DFT results

crystal  space group  case  method  result  measured
TaMo3C2N2(11-20) slab  P-6m2  7.2 Å film  optB88-vdW  density of states within about 0.2 eV of the Fermi level 0.486 states/eV per atom  -
tantala  Cmmm  Gd_Ta defect, 1 in 12  GGA-PBEsol  lattice constant a 3.871 Å; lattice constant b 13.16 Å; lattice constant c 3.895 Å; mean distance from the doped site to its 6 nearest neighbours 2.215 Å; change in volume per atom 2.907 %  -
A15 Nb3Al  Pm-3n  -  GGA-PBEsol  density of states within about 0.4 eV of the Fermi level 1.280 states/eV per atom  -
AgCuIn2Te4(100) slab  I-42m  6.3 Å film  r²SCAN  ionization energy 5.15 eV  -
La2AgIn3(11-20) slab  P3m1  4.9 Å film  GGA-PBEsol  density of states within about 0.2 eV of the Fermi level 1.090 states/eV per atom  -
Ag2Ga2SSe3(100) slab  C2  5.4 Å film  r²SCAN  calculated band gap 1.80 eV  -
IrIn3  Cmcm  (010) surface, 9.6 Å film  GGA-PBEsol  calculated band gap 0.00 eV  bulk IrIn3 (P42/mnm): band gap = 0 eV (metallic, no gap)
CsRbZn2P2(11-20) slab  P-3m1  6.1 Å film  HSE  calculated band gap 1.69 eV  -
In3GaP2Sb2(11-20) slab  R3m  4.3 Å film  r2SCAN+D3(BJ)-ATM  electron affinity 3.61 eV  -
Ti5O2  C2/c  (001) surface, 10.7 Å film  r²SCAN  surface energy 2.22 J/m2  -
ScPdAg  I4mm  Co_Pd defect, 1 in 9  BEEF-vdW  density of states within about 0.4 eV of the Fermi level 0.598 states/eV per atom; spin polarisation near the Fermi level -8.42 %; net spin moment of the cell 1.348 μB; largest spin moment on one atom 1.444 μB  -
Y2Ru3CoSi4  P-4m2  Co_Ru^{0} defect (site 3 of 3), 30-atom cell, from the pure elements  PET-OMat-S (machine-learned potential)  defect formation energy 0.08 eV  -